Computed values

- PbBr2 (lead(II) bromide), two-dimensional (2D) nanosheet: PBE0@PBE calculated band gap 4.3 eV
- RuCoCu4Al6 in P2/m, at 4.5 GPa: PBEsol calculated band gap 0.0 eV
- PbSnS3 in R3m, +2.4% biaxial strain in the (0001) plane, other dimensions held: rev-vdW-DF2 calculated band gap 0.0 eV; vs experiment: unstrained PbSnS3 (orthorhombic, Pnma): band gap = 1.05 eV
- cuprite (copper(I) oxide), ε_biax = +3% in the (111) plane, all other strains zero: r²SCAN calculated band gap 0.6 eV; vs experiment: unstrained Cu2O (Pn-3m): band gap = 2.02 eV
- ordered In0.25Ga0.25Al0.5P in P3m1, no. 156: HSE06@PBE calculated band gap 2.0 eV
- VFeP in F-43m, no. 216: PBEsol calculated band gap 0.3 eV
- ordered W0.5Mo0.5SSe in P3m1, no. 156: LDA (VWN) calculated band gap 0.6 eV; vs experiment: W0.5Mo0.5SSe (alloy, P63/mmc): optical gap = 1.74 eV (nanostructure, UV-Vis absorbance)
- WSTe in Cm, -2.4% uniaxial strain along [100]: PBE+D3(BJ) calculated band gap 0.8 eV
- Mo3S4Se2, sheet: HSE06@PBE calculated band gap 2.2 eV
- ordered Sn0.5Ge0.5Sb2Te4 in P1, no. 1: HSE06@PBE (remark: doubtful: the step to a band edge, which was taken from another method's bands, may not hold here) calculated band gap 0.4 eV
- LaYO3 (lanthanum yttrium oxide) in P3m1, no. 156: HSE06 calculated band gap 5.5 eV
- ScInO3 in P63/mmc: WC calculated band gap 1.9 eV
- rutile-type magnesium fluoride, (001)-plane biaxial strain: +1.5%: HSE06@PBE calculated band gap 9.0 eV; vs experiment: unstrained MgF2 (P42/mnm): optical gap = 11.8 eV (single crystal)
- ordered Cd0.5Zn0.5S0.5Se0.5 in P3m1, no. 156, (0001)-plane biaxial strain: +2%: LDA calculated band gap 0.8 eV; vs experiment: Cd0.5Zn0.5S0.5Se0.5 (wurtzite, P63mc): band gap = 2.43 eV (film, 300 K, optical transmission)
- CdZn2Se3 in Cc, no. 9: PBE calculated band gap 0.9 eV
- ordered Ge0.125Si0.875C in P3m1, no. 156, -1% uniaxial deformation along [0001]: PBEsol calculated band gap 1.9 eV